Computed values

aluminum antimonide (#216); GGA-PBEsol; cell volume per atom 29 A^3/atom; vs lab value: volume = 28.86 Å³/atom (diffraction)
SnZrLaKO₆ (#139); SevenNet-0 (machine-learned potential); cell volume per atom 14 A^3/atom
AgCuAl2 (Imm2); EAM (force field) (remark: doubtful: it relaxed to a cell whose proportions differ from the given one's by over 8%); cell volume per atom 16 A^3/atom
hafnium monosilicide (#194); PW91; cell volume per atom 20 A^3/atom; vs lab value: HfSi (Pnma): volume = 16.97 Å³/atom (diffraction)
NbTaV₂O₈ (#21); GGA-PBE; cell volume per atom 12 A^3/atom
rock-salt zirconium monocarbide; GGA-PBEsol; cell volume per atom 13 A^3/atom; vs lab value: volume = 12.98 Å³/atom (298 K, diffraction)
B1 aluminum nitride; MS2; cell volume per atom 8 A^3/atom; vs lab value: AlN (P63mc): volume = 10.43 Å³/atom (diffraction)
HfTiO4 (C2/m); GGA-PBE; cell volume per atom 13 A^3/atom
D022 Ni₃V (#139); GGA-PBEsol; cell volume per atom 11 A^3/atom; vs lab value: volume = 11.31 Å³/atom (diffraction)
Be3ZnSSe3 (R3m); GGA-PBE; cell volume per atom 18 A^3/atom
cubic barium tin oxide (#221); GGA-PBEsol; cell volume per atom 14 A^3/atom; vs lab value: volume = 13.87 Å³/atom (diffraction)
ZnCdO₂ (#8); GGA-PBEsol; cell volume per atom 14 A^3/atom
Sn₂CdMnCu₄S₈ (#38); PET-OMat-S (machine-learned potential); cell volume per atom 21 A^3/atom
rock-salt vanadium monocarbide (#225); PET-MAD-S 1.6 (machine-learned potential); cell volume per atom 9 A^3/atom; vs lab value: volume = 9.14 Å³/atom (diffraction)
α-mercury(II) iodide; PBE+D3(BJ); cell volume per atom 40 A^3/atom; vs lab value: volume = 39.46 Å³/atom (diffraction)
6H-zinc sulphide; Stillinger-Weber (force field); cell volume per atom 20 A^3/atom; vs lab value: ZnS (10-layer polytype, P63mc): volume = 19.76 Å³/atom (diffraction)
Sb₄Se₃Te₃ (#10); PBE+D3(BJ); cell volume per atom 29 A^3/atom
A-type lanthana; SevenNet-0 (machine-learned potential); cell volume per atom 17 A^3/atom; vs lab value: La2O3 (Ia-3): volume = 18.62 Å³/atom (diffraction)
Nb₅TaN₁₀ (#8); MACE-MPA-0 (machine-learned potential); cell volume per atom 13 A^3/atom
CuAu-ordered GaAlAs₂; GGA-PBEsol; cell volume per atom 23 A^3/atom
MoTaO₄ (#14); PET-OMat-S (machine-learned potential); cell volume per atom 11 A^3/atom
alpha-cristobalite silicon dioxide; SevenNet-l3i5 (machine-learned potential); cell volume per atom 15 A^3/atom; vs lab value: volume = 14.27 Å³/atom (296 K, diffraction)
HfSSe (#11); PET-OMat-S+D3(BJ) (machine-learned potential); cell volume per atom 23 A^3/atom
BaSrZr2O6 (I-42m); SevenNet-0 (machine-learned potential); cell volume per atom 15 A^3/atom